Relaxed structures from a DFT study of Zn on Bi's site in Bi2Te3 (R-3m)

They can include metastable forms and reference structures, such as a clean host or a free molecule. Learned potentials proposed many of the starting structures, and made any amorphous part.

A periodic cell (Bi19Te30Zn, charge -1), relaxed in r2SCAN+rVV10:
50
Lattice="-10.9873 3.8061 0 -2.1975 6.3435 -10.4599 -2.1975 -8.8809 -10.4599" pbc="T T T"
Bi -13.194 -0.029 -18.87
Bi -8.766 0.013 -18.88
Te -11.002 -1.308 -17.15
Te -13.208 2.504 -17.153
Te -6.616 -1.315 -17.117
Te -8.831 2.467 -17.14
Te -13.169 -2.5 -14.264
Te -8.756 -2.485 -14.262
Te -4.38 -2.467 -14.292
Te -11.014 1.329 -14.275
Te -6.578 1.354 -14.291
Te -13.159 5.152 -14.241
Bi -10.974 -3.781 -12.525
Bi -6.57 -3.742 -12.494
Bi -13.173 0.035 -12.545
Bi -8.763 0.024 -12.508
Bi -4.4 0.026 -12.532
Bi -11.037 3.801 -12.479
Bi -6.628 3.851 -12.528
Bi -13.178 7.645 -12.503
Te -6.631 -1.237 -10.553
Te -2.204 -8.862 -10.465
Te -8.785 -5.069 -10.475
Te -10.993 -1.252 -10.486
Te -8.801 2.548 -10.475
Te -4.405 2.546 -10.481
Te -13.174 2.571 -10.529
Te -10.969 6.365 -10.466
Te -6.59 6.36 -10.466
Te -4.412 -4.673 -10.196
Bi -2.239 1.172 -8.475
Bi -2.213 -6.338 -8.41
Bi -8.766 -2.566 -8.432
Bi -11.049 1.246 -8.43
Bi -6.609 1.184 -8.448
Bi -4.397 5.041 -8.398
Bi -8.792 5.056 -8.403
Zn -4.429 -2.908 -7.893
Te -4.432 -0.35 -6.947
Te -2.237 -3.858 -6.672
Te -8.828 -0.052 -6.691
Te -6.606 3.723 -6.672
Te -2.226 3.719 -6.688
Te -11.03 3.758 -6.687
Te -6.584 -1.207 -3.808
Te -2.183 -1.145 -3.756
Te -8.765 2.594 -3.812
Te -4.345 2.604 -3.809
Bi -6.576 1.284 -2.086
Bi -2.19 1.334 -2.043

A periodic cell (Bi19Te30Zn, charge +1), relaxed in r2SCAN+rVV10:
50
Lattice="-10.9873 3.8061 0 -2.1975 6.3435 -10.4599 -2.1975 -8.8809 -10.4599" pbc="T T T"
Te -4.392 -2.452 -20.819
Bi -13.222 -0.017 -18.805
Bi -8.852 -0.021 -18.826
Te -6.625 -1.269 -17.088
Te -13.296 2.567 -17.1
Te -11.02 -1.268 -17.041
Te -8.786 -2.464 -14.266
Te -4.408 -2.464 -14.277
Te -11.013 1.341 -14.317
Te -6.569 1.365 -14.253
Te -13.208 5.226 -14.266
Te -13.178 -2.513 -14.243
Bi -13.206 0.014 -12.56
Bi -8.846 0.042 -12.59
Bi -11.096 3.87 -12.637
Bi -10.979 -3.766 -12.474
Bi -6.612 -3.758 -12.525
Bi -4.414 0.031 -12.492
Bi -6.546 3.87 -12.491
Bi -13.143 7.685 -12.443
Te -13.046 2.602 -10.603
Te -11.034 -1.21 -10.472
Te -6.614 -1.242 -10.469
Te -8.815 -5.069 -10.438
Te -4.341 2.548 -10.421
Te -8.703 2.551 -10.372
Te -10.954 6.34 -10.359
Te -6.562 6.352 -10.434
Te -4.426 -4.83 -10.344
Zn -5.243 -2.832 -8.766
Bi -2.088 1.111 -8.461
Bi -6.729 1.358 -8.53
Bi -2.29 -6.314 -8.442
Bi -8.912 -2.576 -8.415
Bi -10.969 1.29 -8.406
Bi -4.379 5.04 -8.335
Bi -8.738 5.153 -8.318
Te -3.815 -1.372 -7.127
Te -6.712 -3.856 -6.75
Te -8.797 -0.016 -6.678
Te -2.212 3.684 -6.649
Te -10.908 3.787 -6.642
Te -6.591 3.76 -6.617
Te -2.204 -3.598 -6.549
Te -6.442 -1.185 -3.827
Te -8.74 2.599 -3.753
Te -4.348 2.564 -3.803
Te -2.1 -1.121 -3.669
Bi -6.527 1.274 -2.058
Bi -2.201 1.354 -1.985

A periodic cell (Bi19Te30Zn, charge +1), relaxed in r2SCAN+rVV10:
50
Lattice="-10.9873 3.8061 0 -2.1975 6.3435 -10.4599 -2.1975 -8.8809 -10.4599" pbc="T T T"
Bi -13.141 -0.114 -18.935
Bi -8.665 0.079 -18.775
Te -10.911 -1.321 -17.208
Te -13.164 2.348 -17.063
Te -6.568 -1.382 -17.045
Te -8.993 2.496 -16.963
Te -13.086 -2.514 -14.272
Te -4.344 -2.505 -14.271
Te -13.237 5.127 -14.339
Te -8.685 -2.565 -14.211
Te -11.036 1.207 -14.179
Te -6.628 1.324 -14.249
Bi -6.56 -3.793 -12.57
Bi -11.025 3.83 -12.555
Bi -13.152 7.578 -12.561
Bi -10.968 -3.852 -12.494
Bi -4.412 0.018 -12.531
Bi -6.607 3.859 -12.549
Bi -13.163 0.007 -12.433
Bi -8.769 -0.004 -12.412
Te -13.11 2.632 -10.592
Te -11 -1.325 -10.462
Te -4.414 2.546 -10.486
Te -8.786 2.569 -10.538
Te -10.956 6.337 -10.532
Te -6.515 6.403 -10.481
Te -13.18 10.09 -10.499
Te -8.712 -5.089 -10.437
Te -6.596 -1.297 -10.436
Te -4.033 -4.117 -9.383
Bi -2.218 1.2 -8.481
Bi -10.979 1.299 -8.544
Bi -8.729 5.075 -8.475
Bi -8.848 -2.601 -8.387
Bi -6.613 1.255 -8.411
Bi -4.391 4.999 -8.411
Bi -2.088 -6.653 -8.329
Zn -5.281 -2.242 -7.974
Te -2.429 -3.873 -7.05
Te -4.441 -0.103 -6.743
Te -8.871 -0.034 -6.699
Te -2.174 3.706 -6.699
Te -10.977 3.769 -6.746
Te -6.618 3.759 -6.673
Te -2.152 -1.262 -3.904
Te -4.338 2.579 -3.884
Te -6.543 -1.173 -3.843
Te -8.745 2.564 -3.828
Bi -2.166 1.197 -2.239
Bi -6.547 1.284 -2.09

A periodic cell (Bi19Te30Zn, charge +1), relaxed in r2SCAN+rVV10 with forces of up to 0.11 eV/Å left:
50
Lattice="-10.9873 3.8061 0 -2.1975 6.3435 -10.4599 -2.1975 -8.8809 -10.4599" pbc="T T T"
Bi -8.839 -0.108 -19.152
Bi -13.23 0.007 -18.864
Te -6.736 -1.251 -17.175
Te -10.987 -1.233 -17.173
Te -13.328 2.508 -17.113
Te -13.197 -2.496 -14.341
Te -8.833 -2.515 -14.291
Te -4.452 -2.477 -14.266
Te -6.591 1.241 -14.222
Te -10.935 1.314 -14.19
Te -8.793 5.025 -14.216
Te -13.135 5.002 -14.113
Bi -6.653 -3.877 -12.581
Bi -13.288 -0.023 -12.614
Bi -6.563 3.723 -12.556
Bi -11.059 -3.816 -12.544
Bi -8.884 -0.059 -12.52
Bi -13.229 7.591 -12.48
Bi -4.361 -0.02 -12.411
Bi -10.921 3.805 -12.332
Te -4.412 -5.205 -10.653
Te -8.876 -5.062 -10.518
Te -11.108 -1.255 -10.476
Te -2.25 6.331 -10.48
Te -8.719 2.475 -10.352
Te -4.404 2.497 -10.378
Te -10.99 6.331 -10.412
Te -6.614 6.317 -10.441
Te -6.608 -1.421 -10.266
Te -2.363 -1.368 -10.213
Bi -2.326 -6.327 -8.427
Bi -9.111 -2.412 -8.437
Bi -8.814 5.028 -8.367
Bi -4.403 5.062 -8.365
Bi -10.957 1.273 -8.317
Bi -2.187 1.29 -8.308
Bi -6.517 1.224 -8.242
Te -6.077 -3.167 -8.111
Zn -3.622 -2.095 -7.866
Te -2.168 -3.898 -6.617
Te -8.821 -0.061 -6.57
Te -10.99 3.751 -6.583
Te -6.616 3.767 -6.607
Te -2.207 3.832 -6.608
Te -4.298 0.039 -6.47
Te -2.182 -1.369 -3.847
Te -8.82 2.534 -3.784
Te -4.429 2.545 -3.844
Bi -2.202 1.28 -2.093
Bi -6.636 1.274 -2.047

A periodic cell (Bi19Te30Zn, charge -1), relaxed in r2SCAN+rVV10:
50
Lattice="-10.9873 3.8061 0 -2.1975 6.3435 -10.4599 -2.1975 -8.8809 -10.4599" pbc="T T T"
Bi -13.181 -0.028 -18.887
Bi -8.757 -0.027 -18.947
Te -10.988 -1.303 -17.152
Te -6.612 -1.33 -17.158
Te -13.194 2.513 -17.197
Te -13.165 -2.514 -14.294
Te -8.764 -2.504 -14.291
Te -4.37 -2.496 -14.307
Te -6.573 1.291 -14.296
Te -8.787 5.1 -14.275
Te -10.99 1.295 -14.24
Te -13.138 5.086 -14.244
Bi -10.975 -3.803 -12.556
Bi -13.167 0.001 -12.577
Bi -6.58 3.824 -12.579
Bi -13.205 7.614 -12.556
Bi -6.568 -3.791 -12.525
Bi -8.732 -0.028 -12.491
Bi -4.387 -0.011 -12.525
Bi -11.044 3.769 -12.437
Te -8.783 -5.083 -10.5
Te -4.412 -5.011 -10.469
Te -10.993 -1.283 -10.504
Te -6.556 -1.291 -10.509
Te -2.228 -1.28 -10.484
Te -8.77 2.517 -10.453
Te -4.397 2.518 -10.488
Te -10.979 6.334 -10.466
Te -6.594 6.32 -10.486
Bi -2.219 -6.374 -8.468
Bi -8.744 -2.547 -8.491
Bi -11.026 1.244 -8.464
Bi -2.21 1.175 -8.469
Bi -6.598 1.182 -8.438
Bi -8.795 5.042 -8.419
Bi -4.39 5.022 -8.428
Zn -4.394 -2.618 -7.226
Te -6.624 -3.882 -6.732
Te -2.189 -3.896 -6.691
Te -8.823 -0.065 -6.701
Te -4.404 -0.071 -6.667
Te -11.011 3.731 -6.687
Te -6.601 3.719 -6.69
Te -2.205 3.736 -6.705
Te -2.182 -1.228 -3.818
Te -8.772 2.561 -3.839
Te -4.357 2.58 -3.819
Bi -6.582 1.255 -2.106
Bi -2.192 1.392 -1.979
Te -10.982 3.795 -0.025

A periodic cell (Bi19Te30Zn, charge -1), relaxed in r2SCAN+rVV10:
50
Lattice="-10.9873 3.8061 0 -2.1975 6.3435 -10.4599 -2.1975 -8.8809 -10.4599" pbc="T T T"
Bi -13.176 0.003 -18.878
Bi -8.749 0.039 -18.901
Te -10.984 -1.276 -17.157
Te -13.194 2.536 -17.175
Te -6.597 -1.279 -17.139
Te -13.155 -2.467 -14.276
Te -8.738 -2.451 -14.283
Te -4.36 -2.442 -14.3
Te -10.998 1.351 -14.277
Te -6.559 1.38 -14.301
Te -13.143 5.174 -14.252
Bi -10.959 -3.752 -12.546
Bi -6.558 -3.714 -12.506
Bi -13.163 0.058 -12.549
Bi -8.745 0.052 -12.53
Bi -4.384 0.05 -12.54
Bi -11.023 3.83 -12.485
Bi -6.604 3.884 -12.543
Bi -13.167 7.675 -12.523
Te -6.605 -1.212 -10.553
Te -13.168 -5.027 -10.483
Te -8.773 -5.04 -10.488
Te -10.975 -1.226 -10.499
Te -13.16 2.601 -10.531
Te -8.781 2.581 -10.485
Te -4.391 2.573 -10.489
Te -10.96 6.388 -10.476
Te -6.574 6.389 -10.482
Te -4.402 -4.694 -10.251
Bi -8.752 -2.533 -8.457
Bi -6.593 1.218 -8.459
Bi -2.217 1.21 -8.48
Bi -11.023 1.281 -8.453
Bi -2.196 -6.304 -8.442
Bi -8.775 5.087 -8.414
Bi -4.378 5.074 -8.415
Zn -4.406 -2.83 -7.811
Te -4.414 -0.276 -6.915
Te -6.613 -3.845 -6.709
Te -2.21 -3.832 -6.696
Te -8.815 -0.023 -6.706
Te -11.007 3.787 -6.699
Te -6.589 3.757 -6.686
Te -2.208 3.755 -6.699
Te -6.568 -1.177 -3.816
Te -2.167 -1.107 -3.764
Te -8.751 2.619 -3.828
Te -4.334 2.634 -3.817
Bi -6.562 1.313 -2.098
Bi -2.175 1.391 -2.031

A periodic cell (Bi37Te57Zn, charge -1), relaxed in r2SCAN+rVV10:
95
Lattice="-4.3949 10.1496 -10.4599 -15.3822 3.8061 0 -4.3949 12.687 10.4599" pbc="T T T"
Bi -17.593 12.68 -8.441
Bi -13.2 12.686 -8.432
Bi -8.805 12.669 -8.44
Te -13.165 15.229 -6.763
Te -4.395 7.598 -6.743
Te -15.384 11.405 -6.738
Te -10.993 11.413 -6.737
Te -6.592 11.407 -6.743
Te -17.574 15.219 -6.74
Te -8.788 15.216 -6.739
Te -10.985 6.354 -3.736
Te -6.581 6.359 -3.72
Te -17.592 10.16 -3.722
Te -13.19 10.161 -3.743
Te -8.785 10.166 -3.735
Te -4.393 10.165 -3.746
Te -15.396 13.971 -3.725
Te -10.977 13.961 -3.737
Te -6.597 13.968 -3.738
Te -17.581 17.767 -3.721
Te -13.217 17.753 -3.745
Te -8.783 17.777 -3.729
Bi -13.158 12.712 -2.059
Bi -11.001 16.494 -2.074
Bi -13.174 20.275 -2.06
Bi -13.179 5.088 -2.033
Bi -8.77 5.088 -2.04
Bi -15.373 8.898 -2.035
Bi -10.972 8.899 -2.046
Bi -6.572 8.908 -2.028
Bi -17.571 12.696 -2.036
Bi -8.713 12.662 -1.975
Bi -19.775 16.503 -2.04
Bi -15.456 16.458 -1.951
Bi -6.583 16.497 -2.032
Bi -17.561 20.307 -2.028
Bi -8.786 20.312 -2.024
Bi -4.386 5.197 -1.932
Te -0.001 0.005 -0.001
Te -10.988 3.804 -0.009
Te -6.598 3.807 0
Te -2.198 3.815 0.006
Te -13.186 7.614 -0.014
Te -8.785 7.616 -0.018
Te -4.403 7.691 0.015
Te -15.387 11.426 -0.016
Te -10.983 11.415 -0.011
Te -6.564 11.399 -0.023
Te -17.638 15.196 0.006
Te -13.178 15.216 -0.002
Te -8.796 15.225 -0.007
Te -19.778 19.025 -0.005
Te -15.378 19.037 0.011
Te -10.987 19.024 -0.004
Te -21.977 22.836 -0.004
Te -17.576 22.833 0.002
Te -13.186 22.83 -0.003
Bi -15.389 6.346 2.026
Bi -10.983 6.342 2.017
Bi -6.562 6.36 1.998
Bi -13.196 10.146 2.016
Bi -17.627 10.169 1.99
Bi -8.751 10.167 1.989
Bi -11.009 13.938 2.023
Bi -6.608 13.889 1.99
Bi -15.441 13.957 1.991
Bi -17.601 17.697 1.998
Bi -13.197 17.745 2.018
Bi -8.794 17.734 2.024
Bi -19.787 21.545 2.027
Bi -15.408 21.55 2.031
Bi -11.001 21.549 2.015
Zn -4.394 10.107 3.105
Te -15.398 8.892 3.701
Te -10.968 8.889 3.683
Te -6.6 8.866 3.742
Te -17.574 12.669 3.723
Te -13.209 12.684 3.704
Te -8.791 12.671 3.724
Te -6.592 16.444 3.706
Te -19.783 16.451 3.695
Te -15.386 16.474 3.717
Te -10.986 16.473 3.722
Te -17.588 20.262 3.712
Te -13.185 20.28 3.722
Te -15.37 11.42 6.74
Te -10.984 11.422 6.721
Te -6.594 11.443 6.736
Te -17.577 15.229 6.734
Te -13.18 15.23 6.732
Te -19.782 19.051 6.73
Te -8.791 15.277 6.754
Bi -15.363 13.959 8.436
Bi -10.947 13.971 8.412
Bi -6.607 13.99 8.419

A periodic cell (Bi37Te57Zn, charge -1), relaxed in r2SCAN+rVV10:
95
Lattice="-4.3949 10.1496 -10.4599 -15.3822 3.8061 0 -4.3949 12.687 10.4599" pbc="T T T"
Bi -17.588 12.689 -8.428
Bi -13.194 12.695 -8.413
Bi -8.796 12.676 -8.426
Te -4.397 7.607 -6.708
Te -15.391 11.415 -6.703
Te -10.995 11.419 -6.703
Te -6.597 11.417 -6.708
Te -17.576 15.232 -6.707
Te -13.17 15.247 -6.719
Te -8.794 15.232 -6.712
Te -10.984 6.342 -3.771
Te -6.579 6.348 -3.754
Te -17.588 10.156 -3.754
Te -13.184 10.151 -3.777
Te -8.782 10.157 -3.763
Te -4.39 10.152 -3.777
Te -15.389 13.965 -3.761
Te -10.974 13.952 -3.767
Te -6.589 13.953 -3.763
Te -17.575 17.759 -3.756
Te -8.787 17.762 -3.766
Te -13.216 17.745 -3.744
Bi -8.779 5.082 -2.053
Bi -10.979 8.889 -2.058
Bi -13.163 12.704 -2.075
Bi -11.011 16.482 -2.085
Bi -13.184 20.269 -2.066
Bi -13.186 5.081 -2.046
Bi -15.379 8.891 -2.049
Bi -6.58 8.897 -2.043
Bi -17.574 12.695 -2.045
Bi -8.712 12.651 -1.973
Bi -19.774 16.491 -2.049
Bi -15.46 16.45 -1.965
Bi -6.594 16.491 -2.049
Bi -17.573 20.302 -2.044
Bi -8.791 20.302 -2.041
Bi -4.392 5.181 -1.95
Te -0.001 0.002 -0.001
Te -10.988 3.805 -0.006
Te -6.599 3.807 0
Te -2.197 3.809 0.002
Te -13.187 7.615 -0.01
Te -8.788 7.615 -0.019
Te -4.398 7.677 0.002
Te -15.384 11.423 -0.013
Te -10.987 11.416 -0.01
Te -6.558 11.399 -0.018
Te -17.628 15.198 -0.003
Te -13.184 15.218 -0.003
Te -8.794 15.225 -0.004
Te -19.778 19.026 -0.008
Te -15.382 19.029 0.007
Te -10.987 19.027 0
Te -21.975 22.835 -0.004
Te -17.578 22.834 0.002
Te -13.187 22.836 0.001
Bi -15.385 6.353 2.043
Bi -10.976 6.352 2.037
Bi -6.556 6.371 2.01
Bi -17.617 10.175 2.001
Bi -13.189 10.151 2.038
Bi -8.749 10.171 2.004
Bi -11.002 13.946 2.038
Bi -6.603 13.905 1.999
Bi -15.432 13.967 1.998
Bi -17.595 17.702 2.004
Bi -8.786 17.742 2.04
Bi -13.189 17.754 2.036
Bi -19.777 21.553 2.04
Bi -15.399 21.555 2.043
Bi -10.993 21.555 2.028
Zn -4.398 10.129 3.101
Te -15.403 8.901 3.741
Te -10.968 8.897 3.734
Te -6.597 8.882 3.74
Te -17.582 12.687 3.739
Te -13.212 12.695 3.738
Te -19.786 16.471 3.724
Te -15.392 16.484 3.748
Te -6.593 16.459 3.74
Te -17.589 20.267 3.743
Te -8.791 12.681 3.75
Te -10.988 16.483 3.758
Te -13.188 20.293 3.758
Te -15.372 11.414 6.705
Te -10.985 11.415 6.691
Te -6.591 11.417 6.698
Te -17.575 15.222 6.7
Te -13.176 15.221 6.696
Te -8.789 15.253 6.715
Te -19.779 19.038 6.702
Bi -15.372 13.956 8.419
Bi -10.957 13.967 8.401
Bi -6.616 13.972 8.399

A periodic cell (Bi19Te30Zn, charge -1), relaxed in r2SCAN+rVV10:
50
Lattice="-10.9873 3.8061 0 -2.1975 6.3435 -10.4599 -2.1975 -8.8809 -10.4599" pbc="T T T"
Bi -13.178 -0.011 -18.892
Bi -8.742 0.038 -18.896
Te -10.986 -1.298 -17.181
Te -13.191 2.512 -17.173
Te -6.596 -1.303 -17.137
Te -13.149 -2.491 -14.283
Te -8.733 -2.477 -14.279
Te -4.355 -2.459 -14.31
Te -10.998 1.332 -14.296
Te -6.563 1.364 -14.311
Te -13.14 5.157 -14.26
Bi -13.151 0.046 -12.555
Bi -4.382 0.034 -12.555
Bi -10.957 -3.774 -12.548
Bi -6.55 -3.727 -12.513
Bi -8.747 0.035 -12.527
Bi -11.022 3.809 -12.496
Bi -6.619 3.857 -12.543
Bi -13.159 7.651 -12.518
Te -6.615 -1.228 -10.572
Te -8.762 -5.06 -10.495
Te -13.176 -5.043 -10.494
Te -10.971 -1.246 -10.5
Te -13.159 2.58 -10.546
Te -8.785 2.555 -10.496
Te -4.391 2.554 -10.497
Te -10.959 6.369 -10.49
Te -6.572 6.371 -10.492
Te -4.397 -4.608 -10.172
Bi -8.747 -2.56 -8.453
Bi -6.588 1.195 -8.462
Bi -2.222 1.187 -8.487
Bi -2.197 -6.315 -8.429
Bi -11.028 1.255 -8.443
Bi -8.77 5.071 -8.427
Bi -4.38 5.056 -8.426
Zn -4.397 -2.887 -7.908
Te -4.416 -0.334 -6.952
Te -6.616 -3.865 -6.686
Te -2.21 -3.846 -6.675
Te -8.809 -0.044 -6.709
Te -6.587 3.738 -6.695
Te -2.209 3.732 -6.712
Te -11.008 3.771 -6.708
Te -6.568 -1.198 -3.827
Te -2.166 -1.151 -3.791
Te -8.753 2.6 -3.832
Te -4.334 2.615 -3.836
Bi -6.558 1.292 -2.11
Bi -2.176 1.315 -2.094

A periodic cell (Bi19Te30Zn, charge -1), relaxed in r2SCAN+rVV10 with forces of up to 0.17 eV/Å left:
50
Lattice="-10.9873 3.8061 0 -2.1975 6.3435 -10.4599 -2.1975 -8.8809 -10.4599" pbc="T T T"
Bi -13.195 0.025 -18.867
Bi -8.778 0.021 -18.927
Te -6.61 -1.278 -17.158
Te -13.215 2.551 -17.162
Te -10.989 -1.27 -17.147
Te -13.16 -2.474 -14.286
Te -8.749 -2.466 -14.265
Te -4.361 -2.467 -14.277
Te -6.564 1.331 -14.284
Te -13.172 5.125 -14.25
Te -10.926 1.302 -14.208
Bi -6.588 3.871 -12.567
Bi -10.979 -3.772 -12.543
Bi -6.562 -3.753 -12.492
Bi -13.161 0.024 -12.536
Bi -8.734 0.025 -12.501
Bi -4.39 0.028 -12.5
Bi -13.211 7.655 -12.544
Bi -11.027 3.843 -12.435
Te -8.792 -5.043 -10.489
Te -4.402 -4.987 -10.47
Te -10.974 -1.251 -10.499
Te -13.179 2.583 -10.495
Te -8.763 2.57 -10.464
Te -4.41 2.562 -10.477
Te -10.978 6.381 -10.474
Te -6.591 6.359 -10.486
Te -6.407 -1.344 -10.332
Bi -2.23 -6.306 -8.471
Bi -2.231 1.231 -8.455
Bi -11.045 1.286 -8.464
Bi -8.759 -2.524 -8.443
Bi -6.604 1.235 -8.4
Bi -8.798 5.077 -8.421
Bi -4.401 5.068 -8.418
Zn -4.589 -2.49 -7.885
Te -2.383 -3.727 -6.882
Te -6.594 -3.824 -6.748
Te -4.411 -0.076 -6.722
Te -8.844 -0.028 -6.678
Te -11.021 3.777 -6.689
Te -6.611 3.785 -6.664
Te -2.219 3.778 -6.687
Te -6.579 -1.192 -3.824
Te -2.178 -1.189 -3.824
Te -8.774 2.596 -3.829
Te -4.361 2.624 -3.808
Bi -6.584 1.298 -2.092
Bi -2.192 1.391 -2.013
Te -10.988 3.82 -0.026

A periodic cell (Bi19Te30Zn, charge +1), relaxed in HSE06:
50
Lattice="-10.9873 3.8061 0 -2.1975 6.3435 -10.4599 -2.1975 -8.8809 -10.4599" pbc="T T T"
Bi -13.225 -0.021 -18.81
Bi -8.853 -0.025 -18.831
Te -11.02 -1.268 -17.072
Te -6.626 -1.276 -17.116
Te -13.296 2.562 -17.132
Te -8.791 -2.465 -14.25
Te -4.407 -2.46 -14.252
Te -11.011 1.336 -14.29
Te -13.18 -2.502 -14.215
Te -6.563 1.365 -14.211
Te -13.2 5.22 -14.226
Bi -13.204 0.027 -12.55
Bi -8.849 0.039 -12.591
Bi -11.111 3.862 -12.62
Bi -10.979 -3.76 -12.472
Bi -6.616 -3.736 -12.521
Bi -4.412 0.025 -12.481
Bi -6.547 3.877 -12.49
Bi -13.138 7.681 -12.441
Te -13.033 2.619 -10.595
Te -11.031 -1.205 -10.471
Te -6.616 -1.238 -10.474
Te -2.197 -8.787 -10.361
Te -8.817 -5.07 -10.44
Te -4.428 -4.841 -10.356
Te -8.699 2.545 -10.374
Te -4.345 2.545 -10.421
Te -10.956 6.342 -10.36
Te -6.566 6.351 -10.438
Zn -5.235 -2.835 -8.773
Bi -6.769 1.37 -8.55
Bi -2.295 -6.321 -8.45
Bi -2.062 1.116 -8.48
Bi -8.913 -2.587 -8.416
Bi -10.965 1.298 -8.412
Bi -4.38 5.033 -8.338
Bi -8.747 5.148 -8.324
Te -3.757 -1.376 -7.152
Te -6.728 -3.874 -6.774
Te -8.816 -0.019 -6.71
Te -2.212 3.682 -6.676
Te -10.913 3.786 -6.667
Te -6.602 3.762 -6.651
Te -2.174 -3.573 -6.558
Te -6.463 -1.196 -3.776
Te -4.348 2.594 -3.751
Te -8.743 2.607 -3.728
Te -2.087 -1.14 -3.637
Bi -6.528 1.276 -2.063
Bi -2.205 1.337 -1.997

A periodic cell (Bi19Te30Zn, charge -1), relaxed in HSE06:
50
Lattice="-10.9873 3.8061 0 -2.1975 6.3435 -10.4599 -2.1975 -8.8809 -10.4599" pbc="T T T"
Bi -8.753 -0.027 -18.954
Bi -13.181 -0.033 -18.892
Te -10.985 -1.308 -17.185
Te -6.613 -1.332 -17.19
Te -13.199 2.506 -17.229
Te -13.167 -2.507 -14.259
Te -8.763 -2.501 -14.256
Te -4.37 -2.499 -14.272
Te -6.572 1.292 -14.262
Te -10.99 1.289 -14.195
Te -13.14 5.089 -14.204
Te -8.785 5.106 -14.234
Bi -10.977 -3.803 -12.551
Bi -13.166 0.004 -12.569
Bi -6.581 3.826 -12.574
Bi -13.21 7.619 -12.553
Bi -6.571 -3.79 -12.52
Bi -8.732 -0.025 -12.485
Bi -4.389 -0.01 -12.519
Bi -11.045 3.769 -12.435
Te -8.784 -5.082 -10.499
Te -4.417 -5.044 -10.487
Te -10.991 -1.282 -10.504
Te -6.578 -1.278 -10.521
Te -2.205 -1.265 -10.495
Te -8.773 2.518 -10.454
Te -4.394 2.515 -10.488
Te -10.977 6.33 -10.471
Te -6.592 6.323 -10.488
Bi -2.22 -6.376 -8.475
Bi -8.746 -2.554 -8.493
Bi -11.023 1.245 -8.471
Bi -2.209 1.174 -8.473
Bi -6.596 1.184 -8.444
Bi -8.794 5.04 -8.426
Bi -4.387 5.019 -8.433
Zn -4.396 -2.619 -7.249
Te -6.631 -3.887 -6.752
Te -2.181 -3.899 -6.714
Te -8.819 -0.067 -6.737
Te -4.403 -0.059 -6.683
Te -11.012 3.732 -6.722
Te -6.601 3.723 -6.722
Te -2.206 3.736 -6.731
Te -2.184 -1.221 -3.784
Te -8.773 2.561 -3.808
Te -4.354 2.581 -3.786
Bi -6.581 1.258 -2.1
Bi -2.192 1.389 -1.981
Te -10.984 3.793 -0.028

A periodic cell (Bi19Te30Zn, net moment 1 μB), relaxed in HSE06:
50
Lattice="-10.9873 3.8061 0 -2.1975 6.3435 -10.4599 -2.1975 -8.8809 -10.4599" pbc="T T T"
Bi -13.179 -0.039 -18.883
Bi -8.735 0.01 -18.886
Te -10.98 -1.292 -17.176
Te -13.18 2.5 -17.179
Te -6.589 -1.307 -17.144
Te -4.393 -2.478 -14.263
Te -11.036 1.317 -14.258
Te -6.594 1.343 -14.267
Te -13.184 -2.509 -14.238
Te -8.77 -2.499 -14.235
Te -13.181 5.142 -14.239
Bi -10.992 -3.786 -12.518
Bi -6.58 -3.748 -12.487
Bi -13.18 0.032 -12.542
Bi -8.765 0.007 -12.498
Bi -4.408 0.027 -12.533
Bi -11.066 3.797 -12.489
Bi -6.657 3.837 -12.526
Bi -13.192 7.644 -12.499
Te -6.641 -1.22 -10.55
Te -2.204 -8.868 -10.471
Te -8.778 -5.07 -10.471
Te -10.992 -1.257 -10.485
Te -4.407 2.548 -10.479
Te -13.177 2.574 -10.528
Te -8.81 2.557 -10.477
Te -10.978 6.353 -10.479
Te -6.595 6.361 -10.468
Te -4.396 -4.648 -10.17
Bi -2.235 1.175 -8.472
Bi -2.193 -6.336 -8.413
Bi -8.749 -2.562 -8.436
Bi -11.036 1.248 -8.438
Bi -6.595 1.19 -8.449
Bi -4.382 5.04 -8.408
Bi -8.776 5.055 -8.401
Zn -4.41 -2.889 -7.887
Te -4.42 -0.314 -6.942
Te -6.619 -3.867 -6.694
Te -2.203 -3.857 -6.688
Te -8.816 -0.04 -6.716
Te -6.592 3.738 -6.694
Te -2.21 3.732 -6.715
Te -11.016 3.764 -6.713
Te -6.59 -1.208 -3.797
Te -8.781 2.584 -3.788
Te -4.372 2.597 -3.783
Te -2.207 -1.151 -3.743
Bi -6.596 1.286 -2.07
Bi -2.216 1.311 -2.057

A periodic cell (Bi19Te30Zn, charge +1), relaxed in DD-RSH-CAM:
50
Lattice="-10.9873 3.8061 0 -2.1975 6.3435 -10.4599 -2.1975 -8.8809 -10.4599" pbc="T T T"
Te -4.396 -2.448 -20.821
Bi -13.226 -0.021 -18.799
Bi -8.853 -0.027 -18.822
Te -6.626 -1.279 -17.086
Te -13.297 2.558 -17.103
Te -11.024 -1.271 -17.043
Te -8.788 -2.46 -14.276
Te -4.407 -2.457 -14.283
Te -11.015 1.342 -14.32
Te -13.201 5.224 -14.256
Te -13.176 -2.504 -14.246
Te -6.561 1.371 -14.242
Bi -13.202 0.025 -12.565
Bi -8.851 0.045 -12.603
Bi -11.106 3.865 -12.633
Bi -10.977 -3.761 -12.482
Bi -6.616 -3.74 -12.533
Bi -4.41 0.026 -12.495
Bi -6.547 3.874 -12.497
Bi -13.133 7.68 -12.449
Te -13.04 2.617 -10.593
Te -11.031 -1.206 -10.472
Te -6.623 -1.234 -10.482
Te -8.816 -5.072 -10.44
Te -4.427 -4.855 -10.364
Te -8.701 2.545 -10.369
Te -4.344 2.547 -10.425
Te -10.953 6.341 -10.359
Te -6.565 6.351 -10.438
Zn -5.227 -2.833 -8.766
Bi -2.074 1.121 -8.463
Bi -6.751 1.364 -8.535
Bi -2.294 -6.317 -8.438
Bi -8.912 -2.584 -8.407
Bi -10.968 1.296 -8.401
Bi -4.382 5.033 -8.327
Bi -8.747 5.147 -8.314
Te -3.763 -1.359 -7.117
Te -6.729 -3.879 -6.741
Te -8.809 -0.021 -6.683
Te -2.216 3.68 -6.646
Te -10.917 3.784 -6.641
Te -6.604 3.755 -6.621
Te -2.187 -3.582 -6.532
Te -6.463 -1.195 -3.803
Te -8.741 2.611 -3.757
Te -4.345 2.593 -3.782
Te -2.082 -1.139 -3.654
Bi -6.529 1.277 -2.073
Bi -2.201 1.338 -2.007
